{"compound": "GaAl2As3", "space_group": "P3m1", "system": "+1.6% uniaxial strain along [1-100], other dimensions held", "method": "PET-OMAD-S+D3(BJ) (machine-learned potential)", "elastic strain energy [meV/atom]": 2.184, "uniaxial stress (tension positive) [GPa]": 1.974}
{"compound": "rhombohedral Cr2S3", "method": "CHGNet 0.3.0 (machine-learned potential)", "average volume per atom [A^3/atom]": 17.5}
{"compound": "ZrGe3O8", "space_group": "C222", "system": "-3% biaxial strain in the (100) plane", "method": "GLLB-SC", "calculated smallest direct gap [eV]": 4.903}
{"compound": "GeSi7", "space_group": "P-43m", "system": "-0.75% biaxial strain in the (001) plane", "method": "Tersoff (force field)", "average volume per atom [A^3/atom]": 20.2}
{"compound": "Ge3Si3N8", "space_group": "No. 5", "system": "under biaxial strain of -1.2% in the (010) plane", "method": "DFT-PBE", "elastic strain energy [meV/atom]": 2.974, "mean in-plane normal stress in the tension-positive convention [GPa]": -3.652}
{"compound": "zinc-blende GaN", "space_group": "F-43m", "system": "+2.4% biaxial strain in the (001) plane", "method": "DFT-PBEsol", "static dielectric constant κ": 11.0, "expt.": "unstrained GaN (zincblende, F-43m): static permittivity 9.3"}
{"compound": "RuIr3O8", "space_group": "No. 148", "method": "DFT (LDA)", "calculated electronic band gap [eV]": 0.00}
{"compound": "ScPb2NbO6", "space_group": "No. 38", "system": "under biaxial strain of -4.5% in the (100) plane", "method": "rVV10", "calculated electronic band gap [eV]": 2.57, "expt.": "unstrained ScPb2NbO6 (alloy, Pm-3m): band gap 3.2 eV (optical absorption edge)"}